Computed values

formula, space group, case, functional, remark, result, experimental value
AgPtZn2, "Fm-3m, cubic", -, revTPSS, -, V/N 14 Å³ per atom, -
Hg2CdSeTe2, Imm2, at 3 GPa, Stillinger-Weber (force field), without LO-TO splitting, highest Γ-point phonon frequency 240 cm-1, -
BiCsKScSe4, "P2/m, monoclinic", -, DFT-PBEsol, -, εs 20, -
AsB2N, "P-4m2, tetragonal", -, DFT-PBEsol, -, V/N 9 Å³ per atom, -
V2AlC MAX phase, P63/mmc, -2% uniaxial strain along [11-20], DFT-PBEsol, without LO-TO splitting, highest Γ-point phonon frequency 742 cm-1, -
AsCaMgSbSr, "Cmc2_1, orthorhombic", -, DFT-r2SCAN, -, electron effective mass m* 0.32 m0, -
CuRu2, "R32, rhombohedral", lattice parameters set to Ru2Pt values, DFT-r2SCAN, -, DOS within ~0.2 eV of EF 1.383 states/eV per atom; direction-averaged Drude plasma frequency 2.857 eV; Drude plasma frequency for light polarized in the basal plane 2.955 eV; Drude plasma energy ħω_p along the c axis 2.650 eV; directionally averaged resistivity–mean free path product 11.04 10⁻¹⁶ Ω m²; ρ0λ within the basal plane 11.52 10⁻¹⁶ Ω m², -
B2NP, "I-42d, tetragonal", -, DFT-r2SCAN, -, theoretical lowest direct band-gap energy E_dir 2.728 eV, -
B2MoTi2, "P4/mbm, tetragonal", -, DFT-HSE06, -, heat of formation -0.8 eV atom⁻¹, -
P2Si2TaTi, "P4mm, tetragonal", -, AM05, -, DOS within ~0.2 eV of EF 0.240 states/eV per atom, -
Nb3WS8, R-3m, -, GFN1-xTB (tight binding), -, DOS within ~0.4 eV of EF 0.778 states/eV per atom; stiffness matrix element C11 95.86 GPa; stiffness matrix element C12 13.21 GPa; stiffness matrix element C13 18.10 GPa; stiffness matrix element C33 119.5 GPa; stiffness matrix element C44 -9.22 GPa, -
N3Nb2Ta, "P4/mmm, tetragonal", -, WC, without LO-TO splitting, highest Γ-point phonon frequency 565 cm-1, -
CuBr3, R-3m, -, DFT-r2SCAN, -, minimum optical phonon frequency ω_min at the Γ point (imaginary modes negative) 24.42 cm-1, -
HgKRbTe, "I-4m2, tetragonal", -, BEEF-vdW, -, V/N 41 Å³ per atom, -
C5PbSi4, "I-4, tetragonal", -, HSE06+BSE, -, refractive index n at 589 nm with electron-hole interaction 2.986, -
ordered In0.4Ga0.4Al0.2P, "Imm2, orthorhombic", -, PET-OMat-S (machine-learned potential), -, V/N 23 Å³ per atom, -
AgAu2Zn, "Cmmm, orthorhombic", -, DFT-PBEsol, -, heat of formation -0.1 eV atom⁻¹, -
ordered In0.25Ga0.75N, "R3m, rhombohedral", +1.5% shear deformation between [1-100] and [11-20], evGW@r²SCAN, -, theoretical electronic band gap 1.8 eV, "In0.25Ga0.75N (alloy, wurtzite, P63mc): band gap = 2.71 eV (film, spectroscopic ellipsometry)"
Cu2Ta, "I4/mmm, tetragonal", -, EAM (force field), -, G_Hill 42.83 GPa; Young's modulus E in the Hill approximation 114.7 GPa; maximum zone-centre vibrational frequency of the computational cell 245.3 cm-1; Poisson's ratio (Hill) 0.339; longitudinal acoustic velocity (polycrystalline average) 3.729 km s⁻¹; vt (polycrystal) 1.842 km s⁻¹, -
AgInTe2, "R3m, rhombohedral", -, PET-OMAD-S (machine-learned potential), -, K0 40 GPa, AgInTe2 (I-42d): bulk modulus = 34.01 GPa (powder)
Al5As3N2, "R3m, rhombohedral", lattice parameters set to Al5N2P3 values, DFT-PBEsol, -, DOS within ~0.2 eV of EF 0.125 states/eV per atom, -
AlB2As3, I-4m2, at 2.5 GPa, DFT-PBEsol, doubtful: two programs disagree under PBEsol, c-axis phonon thermal conductivity κph at T = 300 K 54.58 W m⁻¹ K⁻¹, -
CTiV2, "Cmcm, orthorhombic", -, r²SCAN+SOC, -, theoretical electronic band gap 0.0 eV, -
ordered Ga0.5Al0.5BP2, "Amm2, orthorhombic", -, PET-OMAD-S (machine-learned potential), -, V/N 16 Å³ per atom, -
BaNa2S4Si, "I-42m, tetragonal", -, DFT-PBEsol, -, minimum optical phonon frequency ω_min at the Γ point (imaginary modes negative) 75.59 cm-1; average high-frequency dielectric constant 4.411; directionally averaged long-wavelength refractive index 2.100; signed birefringence (nε − nω) 0.067, -
AgAu3La, "Imm2, orthorhombic", -, DFT-HSE06, -, theoretical electronic band gap 0.0 eV, -
Hf4PdPt, "P4/mmm, tetragonal", -, DFT-r2SCAN, without LO-TO splitting, highest Γ-point phonon frequency 176 cm-1, -
HgCd3S2Te2, P3m1, -, r²SCAN+SOC, -, V/N 30 Å³ per atom, -
CoIrNb, "P6_3/mmc, hexagonal", uniaxial [11-20] strain of +1.2%, DFT-HSE06, -, theoretical electronic band gap 0.0 eV, -
ordered Mg0.25Cd0.25Zn0.5Se0.25S0.75, "Cm, monoclinic", -, DFT-PBEsol, -, V/N 22 Å³ per atom, -
Ag2HgSiSe3Te, Cm, +0.75% biaxial strain in the (001) plane, PET-OMat-S (machine-learned potential), -, strain energy per atom 0.448 meV/atom; ⟨σ∥⟩ (tension positive) 0.322 GPa, -
Al2BAs3, Imm2, "+1% biaxial strain in the (100) plane, other dimensions held", TM, -, theoretical lowest direct band-gap energy E_dir 1.036 eV, -